Computed values

HSEsol gives tetragonal PtS (at 12 GPa) a calculated bandgap energy of 1.44 eV. As measured, PtS (P42/mmc) at ambient pressure has an optical gap of 0.8 eV (298 K).
HSE06@PBE predicts that AlGaO₃ (R3m) (+1.5% biaxial strain in the (0001) plane) has a calculated bandgap energy of 4.02 eV. Experiment gives AlGaO3 (alloy, R-3c) a band gap of 6.45 eV (film, XPS energy-loss onset).